## TiFe2Sn in P4/mmm, #123
DFT-PBEsol results
lowest Γ-point phonon frequency excluding acoustic modes (imaginary reported as negative): 151.2 cm-1

## C5H3I2N in Fmm2, #42
DD-RSH-CAM results
theoretical E_gap: 5.41 eV

## In2IBr in C2/m
r2SCAN+D3(BJ) results
remark: doubtful: it relaxed to a cell whose proportions differ from the given one's by over 8%
cell volume per atom: 39.5 Å^3/atom

## C3H9ClSi in P2_1/m, #11, at a pressure of 1 GPa
HSE06+D3 results
longest Cl bond length in the first coordination shell: 2.099 Å
volume change: -9.400 %

## Nb3Co2Al3 in P-62m, #189
DFT (r2SCAN) results
transverse elastic wave velocity in the polycrystal: 3.734 km s⁻¹
Debye temperature Θ_D from the average sound velocity: 497.4 K

## BaCaScTiO6 in F-43m, #216, using the BaSrScTiO6 cell parameters
PBEsol+U results
density of electronic states g(E) within roughly 0.2 eV on either side of the Fermi level: 0.589 states/eV per atom

## Na2GeI4 in I4/mmm
PET-OMAD-S (machine-learned potential) results
cell volume per atom: 38.3 Å^3/atom

## Li2HfF6 in P-31m, #162, at a pressure of 9 GPa
PET-OMAD-S (machine-learned potential) results
cell volume per atom: 9.8 Å^3/atom
expt.: Li2HfF6 (P-31m) at ambient pressure: volume = 11.06 Å³/atom (293 K, diffraction)

## K2CO3 in P2_1/m, #11
DFT-PBEsol results
ΔE_f: -1.78 eV/atom
expt.: K2CO3 (P21/c): formation enthalpy = -1151 kJ/mol (298 K)

## LaAlO3 in P3m1
revTPSS results
remark: doubtful: it includes the strain energy of another functional's geometry
ΔE_f: -2.77 eV/atom
expt.: LaAlO3 (perovskite, R-3c): formation enthalpy = -1801.6 kJ/mol (298 K)

## Bi3SbTe6 in R3m, #160
r2SCAN+rVV10 results
theoretical E_g^dir: 0.544 eV

## La2Ni3MnGe4 in P-4m2
DFT-PBEsol results
cell volume per atom: 16.9 Å^3/atom

## FeNi2Au in R-3m, #166
DFT (r2SCAN) results
ΔE_f: 0.10 eV/atom

## CrIn2Se2S2 in Imma, #74, FM state
hybrid DFT (HSE06) results
theoretical E_gap: 0.00 eV

## FeCo6Ga3 in P2_1/m, #11
DFT (r2SCAN) results
cell volume per atom: 11.6 Å^3/atom

## reidite (ZrSiO4) in I41/a, at 16 GPa
hybrid DFT (HSE06) results
volume change: -5.494 %